{"formula": "tetragonal ordered Cd₀.₇₅Zn₀.₂₅Te", "sg": "I-42m, no. 121", "xc": "r2SCAN+rVV10", "κph,a (300 K, r2SCAN BTE) [W/(m·K)]": 4.40, "r2SCAN lattice thermal conductivity κL in the b direction at 300 K from the phonon Boltzmann equation [W/(m·K)]": 4.40, "lattice contribution to the c-axis thermal conductivity at 300 K from Boltzmann transport theory at the r2SCAN level [W/(m·K)]": 3.93, "phonon mean free path at 50% cumulative lattice thermal conductivity at 300 K (BTE, r2SCAN) [nm]": 128.1, "mean κ_lat at 300 K with no phonon–isotope scattering (r2SCAN phonon BTE) [W/(m·K)]": 4.29, "r2SCAN BTE 4ph share of heat-carrying phonon scattering at T = 300 K [%]": 26.2}
{"formula": "Cd2SnSiP4", "sg": "I-4", "xc": "DFT (r2SCAN)", "κph,a (300 K, r2SCAN BTE) [W/(m·K)]": 12.32, "r2SCAN lattice thermal conductivity κL in the b direction at 300 K from the phonon Boltzmann equation [W/(m·K)]": 12.32, "lattice contribution to the c-axis thermal conductivity at 300 K from Boltzmann transport theory at the r2SCAN level [W/(m·K)]": 10.94, "phonon mean free path at 50% cumulative lattice thermal conductivity at 300 K (BTE, r2SCAN) [nm]": 385.9, "mean κ_lat at 300 K with no phonon–isotope scattering (r2SCAN phonon BTE) [W/(m·K)]": 12.20, "r2SCAN BTE 4ph share of heat-carrying phonon scattering at T = 300 K [%]": 13.0}
{"formula": "orthorhombic AgInTeS", "sg": "I2₁2₁2₁, no. 24", "xc": "DFT (r2SCAN)", "κph,a (300 K, r2SCAN BTE) [W/(m·K)]": 0.53, "r2SCAN lattice thermal conductivity κL in the b direction at 300 K from the phonon Boltzmann equation [W/(m·K)]": 0.73, "lattice contribution to the c-axis thermal conductivity at 300 K from Boltzmann transport theory at the r2SCAN level [W/(m·K)]": 0.63, "phonon mean free path at 50% cumulative lattice thermal conductivity at 300 K (BTE, r2SCAN) [nm]": 13.7, "mean κ_lat at 300 K with no phonon–isotope scattering (r2SCAN phonon BTE) [W/(m·K)]": 0.63, "r2SCAN BTE 4ph share of heat-carrying phonon scattering at T = 300 K [%]": 31.4}
{"formula": "monoclinic Cu₂ZrSe₃", "sg": "C2/m, no. 12", "xc": "r2SCAN+rVV10", "κph,a (300 K, r2SCAN BTE) [W/(m·K)]": 1.59, "r2SCAN lattice thermal conductivity κL in the b direction at 300 K from the phonon Boltzmann equation [W/(m·K)]": 2.23, "lattice contribution to the c-axis thermal conductivity at 300 K from Boltzmann transport theory at the r2SCAN level [W/(m·K)]": 1.28, "phonon mean free path at 50% cumulative lattice thermal conductivity at 300 K (BTE, r2SCAN) [nm]": 43.9, "mean κ_lat at 300 K with no phonon–isotope scattering (r2SCAN phonon BTE) [W/(m·K)]": 1.73, "r2SCAN BTE 4ph share of heat-carrying phonon scattering at T = 300 K [%]": 12.7}
{"formula": "tetragonal ZnCN₂", "sg": "I-42d, no. 122", "xc": "DFT (r2SCAN)", "κph,a (300 K, r2SCAN BTE) [W/(m·K)]": 5.95, "r2SCAN lattice thermal conductivity κL in the b direction at 300 K from the phonon Boltzmann equation [W/(m·K)]": 5.95, "lattice contribution to the c-axis thermal conductivity at 300 K from Boltzmann transport theory at the r2SCAN level [W/(m·K)]": 7.11, "phonon mean free path at 50% cumulative lattice thermal conductivity at 300 K (BTE, r2SCAN) [nm]": 46.1, "mean κ_lat at 300 K with no phonon–isotope scattering (r2SCAN phonon BTE) [W/(m·K)]": 6.42, "r2SCAN BTE 4ph share of heat-carrying phonon scattering at T = 300 K [%]": 31.4}
{"formula": "rhombohedral ordered Ga₀.₅Al₀.₅As₀.₅P₀.₅", "sg": "R3m, no. 160", "xc": "r2SCAN+rVV10", "κph,a (300 K, r2SCAN BTE) [W/(m·K)]": 52.72, "r2SCAN lattice thermal conductivity κL in the b direction at 300 K from the phonon Boltzmann equation [W/(m·K)]": 52.72, "lattice contribution to the c-axis thermal conductivity at 300 K from Boltzmann transport theory at the r2SCAN level [W/(m·K)]": 46.70, "phonon mean free path at 50% cumulative lattice thermal conductivity at 300 K (BTE, r2SCAN) [nm]": 278.5, "mean κ_lat at 300 K with no phonon–isotope scattering (r2SCAN phonon BTE) [W/(m·K)]": 52.13, "r2SCAN BTE 4ph share of heat-carrying phonon scattering at T = 300 K [%]": 8.5}
{"formula": "Cu2CdSiTe2Se2", "sg": "C2", "xc": "r2SCAN+rVV10", "κph,a (300 K, r2SCAN BTE) [W/(m·K)]": 3.20, "r2SCAN lattice thermal conductivity κL in the b direction at 300 K from the phonon Boltzmann equation [W/(m·K)]": 3.78, "lattice contribution to the c-axis thermal conductivity at 300 K from Boltzmann transport theory at the r2SCAN level [W/(m·K)]": 3.71, "phonon mean free path at 50% cumulative lattice thermal conductivity at 300 K (BTE, r2SCAN) [nm]": 133.6, "mean κ_lat at 300 K with no phonon–isotope scattering (r2SCAN phonon BTE) [W/(m·K)]": 3.52, "r2SCAN BTE 4ph share of heat-carrying phonon scattering at T = 300 K [%]": 16.6}
{"formula": "orthorhombic GeSe", "sg": "Cmcm, no. 63", "xc": "r2SCAN+D4", "remark": "without scattering by electrons", "κph,a (300 K, r2SCAN BTE) [W/(m·K)]": 8.98, "r2SCAN lattice thermal conductivity κL in the b direction at 300 K from the phonon Boltzmann equation [W/(m·K)]": 0.77, "lattice contribution to the c-axis thermal conductivity at 300 K from Boltzmann transport theory at the r2SCAN level [W/(m·K)]": 6.64, "mean κ_lat at 300 K with no phonon–isotope scattering (r2SCAN phonon BTE) [W/(m·K)]": 5.66, "largest eigenvalue of κ_lat (r2SCAN, phonon BTE, T = 300 K) [W/(m·K)]": 8.98, "experiment": "GeSe (Pnma): thermal conductivity 1.57 W/(m K) (polycrystal, 94% dense, 300 K, laser flash), thermal conductivity 2.5 W/(m K) (300 K)"}
{"formula": "chalcopyrite MgSnAs₂", "xc": "DFT (r2SCAN)", "κph,a (300 K, r2SCAN BTE) [W/(m·K)]": 13.71, "r2SCAN lattice thermal conductivity κL in the b direction at 300 K from the phonon Boltzmann equation [W/(m·K)]": 13.71, "lattice contribution to the c-axis thermal conductivity at 300 K from Boltzmann transport theory at the r2SCAN level [W/(m·K)]": 14.47, "phonon mean free path at 50% cumulative lattice thermal conductivity at 300 K (BTE, r2SCAN) [nm]": 293.0, "mean κ_lat at 300 K with no phonon–isotope scattering (r2SCAN phonon BTE) [W/(m·K)]": 14.25, "r2SCAN BTE 4ph share of heat-carrying phonon scattering at T = 300 K [%]": 10.0}
{"formula": "In3AsS3", "sg": "Cm", "xc": "r2SCAN+rVV10", "κph,a (300 K, r2SCAN BTE) [W/(m·K)]": 2.15, "r2SCAN lattice thermal conductivity κL in the b direction at 300 K from the phonon Boltzmann equation [W/(m·K)]": 3.62, "lattice contribution to the c-axis thermal conductivity at 300 K from Boltzmann transport theory at the r2SCAN level [W/(m·K)]": 1.61, "phonon mean free path at 50% cumulative lattice thermal conductivity at 300 K (BTE, r2SCAN) [nm]": 24.8, "mean κ_lat at 300 K with no phonon–isotope scattering (r2SCAN phonon BTE) [W/(m·K)]": 2.40, "r2SCAN BTE 4ph share of heat-carrying phonon scattering at T = 300 K [%]": 37.0}
{"formula": "Zn2SiS4", "sg": "I-42m", "xc": "DFT (r2SCAN)", "κph,a (300 K, r2SCAN BTE) [W/(m·K)]": 11.87, "r2SCAN lattice thermal conductivity κL in the b direction at 300 K from the phonon Boltzmann equation [W/(m·K)]": 11.87, "lattice contribution to the c-axis thermal conductivity at 300 K from Boltzmann transport theory at the r2SCAN level [W/(m·K)]": 16.41, "phonon mean free path at 50% cumulative lattice thermal conductivity at 300 K (BTE, r2SCAN) [nm]": 178.9, "mean κ_lat at 300 K with no phonon–isotope scattering (r2SCAN phonon BTE) [W/(m·K)]": 13.93, "r2SCAN BTE 4ph share of heat-carrying phonon scattering at T = 300 K [%]": 10.1}
{"formula": "α-V2O5", "sg": "Pmmn", "xc": "r2SCAN+rVV10", "κph,a (300 K, r2SCAN BTE) [W/(m·K)]": 10.85, "r2SCAN lattice thermal conductivity κL in the b direction at 300 K from the phonon Boltzmann equation [W/(m·K)]": 6.11, "lattice contribution to the c-axis thermal conductivity at 300 K from Boltzmann transport theory at the r2SCAN level [W/(m·K)]": 3.68, "phonon mean free path at 50% cumulative lattice thermal conductivity at 300 K (BTE, r2SCAN) [nm]": 14.2, "mean κ_lat at 300 K with no phonon–isotope scattering (r2SCAN phonon BTE) [W/(m·K)]": 6.89, "r2SCAN BTE 4ph share of heat-carrying phonon scattering at T = 300 K [%]": 13.8, "experiment": "thermal conductivity 4.4 W/(m K) (298 K)"}
{"formula": "tetragonal K₂ZnSnTe₄", "sg": "I-42m, no. 121", "xc": "DFT (r2SCAN)", "κph,a (300 K, r2SCAN BTE) [W/(m·K)]": 0.72, "r2SCAN lattice thermal conductivity κL in the b direction at 300 K from the phonon Boltzmann equation [W/(m·K)]": 0.72, "lattice contribution to the c-axis thermal conductivity at 300 K from Boltzmann transport theory at the r2SCAN level [W/(m·K)]": 2.19, "phonon mean free path at 50% cumulative lattice thermal conductivity at 300 K (BTE, r2SCAN) [nm]": 15.9, "mean κ_lat at 300 K with no phonon–isotope scattering (r2SCAN phonon BTE) [W/(m·K)]": 1.23, "r2SCAN BTE 4ph share of heat-carrying phonon scattering at T = 300 K [%]": 13.9}
{"formula": "cubic Ba₆ZrO₈", "sg": "Fm-3m, no. 225", "xc": "DFT (r2SCAN)", "κph,a (300 K, r2SCAN BTE) [W/(m·K)]": 1.81, "r2SCAN lattice thermal conductivity κL in the b direction at 300 K from the phonon Boltzmann equation [W/(m·K)]": 1.81, "lattice contribution to the c-axis thermal conductivity at 300 K from Boltzmann transport theory at the r2SCAN level [W/(m·K)]": 1.81, "phonon mean free path at 50% cumulative lattice thermal conductivity at 300 K (BTE, r2SCAN) [nm]": 8.7, "mean κ_lat at 300 K with no phonon–isotope scattering (r2SCAN phonon BTE) [W/(m·K)]": 1.81, "r2SCAN BTE 4ph share of heat-carrying phonon scattering at T = 300 K [%]": 12.9}
{"formula": "cubic ReTeSe", "sg": "F-43m, no. 216", "xc": "r2SCAN+rVV10", "κph,a (300 K, r2SCAN BTE) [W/(m·K)]": 10.71, "r2SCAN lattice thermal conductivity κL in the b direction at 300 K from the phonon Boltzmann equation [W/(m·K)]": 10.71, "lattice contribution to the c-axis thermal conductivity at 300 K from Boltzmann transport theory at the r2SCAN level [W/(m·K)]": 10.71, "phonon mean free path at 50% cumulative lattice thermal conductivity at 300 K (BTE, r2SCAN) [nm]": 123.1, "mean κ_lat at 300 K with no phonon–isotope scattering (r2SCAN phonon BTE) [W/(m·K)]": 11.08, "r2SCAN BTE 4ph share of heat-carrying phonon scattering at T = 300 K [%]": 1.4}
{"formula": "tetragonal ordered Mg₀.₂₅Hg₀.₅Cd₀.₂₅Te", "sg": "I-42m, no. 121", "xc": "r2SCAN+rVV10", "κph,a (300 K, r2SCAN BTE) [W/(m·K)]": 0.74, "r2SCAN lattice thermal conductivity κL in the b direction at 300 K from the phonon Boltzmann equation [W/(m·K)]": 0.74, "lattice contribution to the c-axis thermal conductivity at 300 K from Boltzmann transport theory at the r2SCAN level [W/(m·K)]": 0.52, "phonon mean free path at 50% cumulative lattice thermal conductivity at 300 K (BTE, r2SCAN) [nm]": 9.4, "mean κ_lat at 300 K with no phonon–isotope scattering (r2SCAN phonon BTE) [W/(m·K)]": 0.67, "r2SCAN BTE 4ph share of heat-carrying phonon scattering at T = 300 K [%]": 38.3}